Simulation summary

We ran r²SCAN0 on NiPS3 (nickel phosphorus trisulfide) (C2/m, #12) (ε_biax = +1.5% in the (001) plane) and found that its total magnetic moment per atom is 0.0 μB per atom.

We ran CHGNet 0.3.0 (machine-learned potential) on CoZn (P-6m2) (+0.75% biaxial strain in the (0001) plane) (remark: without LO-TO splitting) and found that its highest optical phonon frequency at Γ is 254 1/cm.

When Sr2HfTiO6 (Amm2, #38) is calculated with LDA (remark: doubtful), the m_h* (harmonic average over directions) is 1.305 m0.

When AlNbO4 (aluminum niobate) (P-4m2, #115) (at 10 GPa) is calculated with PET-OMAD-S (machine-learned potential), the wavenumber of the lowest-lying optical phonon at the Brillouin zone centre (negative if imaginary) is -114.5 1/cm.

When YScN2 (P4/mmm) (+1.6% uniaxial strain along [110]) is calculated with PBE, the lattice parameter a is 3.369 Å, the c is 4.705 Å, the crystal density is 5.035 g cm⁻³, the average distance from each atom to its closest neighbor is 2.352 Å, the min. Sc–1NN distance is 2.352 Å and the largest Sc–ligand distance in the first coordination shell is 2.405 Å.

We ran PBE on α-quartz germania and found that its average volume per atom is 14 Å³/atom. In the lab, it shows a volume of 13.53 Å³/atom (diffraction).

When Si2SbAsTe5 (P3m1) (P3m1 order with 30% unlike pairs) is calculated with rev-vdW-DF2, the configurational energy relative to the ordered P3m1 structure containing 20% unlike pairs is -2.221 meV/atom.

We ran PBE on 3C-silicon carbide (ε_biax = +2.25% in the (110) plane) and found that its crystal density is 3.050 g cm⁻³, its average distance from each atom to its closest neighbor is 1.909 Å, its min. C–1NN distance is 1.909 Å, its largest C–ligand distance in the first coordination shell is 1.934 Å and its (110) out-of-plane strain is -0.550 %. In experiments on unstrained SiC (β (3C), F-43m), the density is 3.21 g/cm³ (293 K).

When Si3Ge5 (Pmm2, #25) (ε_biax = -0.75% in the (100) plane) is calculated with PBEsol, the calculated VBM–CBM gap is 0.3 eV.

We ran LDA on Mg2GeSiO6 (R3, #146) and found that its calculated minimum vertical band gap is 4.801 eV.

We ran PBEsol on LaCuOTe (lanthanum copper oxytelluride) (P4/nmm, #129) and found that its average volume per atom is 20 Å³/atom.

When ZrSnO4 (Cmmm, #65) is calculated with PBEsol, the crystal density is 6.052 g cm⁻³, the average distance from each atom to its closest neighbor is 2.080 Å, the lattice parameter a is 6.805 Å, the b is 6.871 Å, the c is 3.215 Å and the ⟨d⟩ from the Zr site to its 6 NNs is 2.092 Å.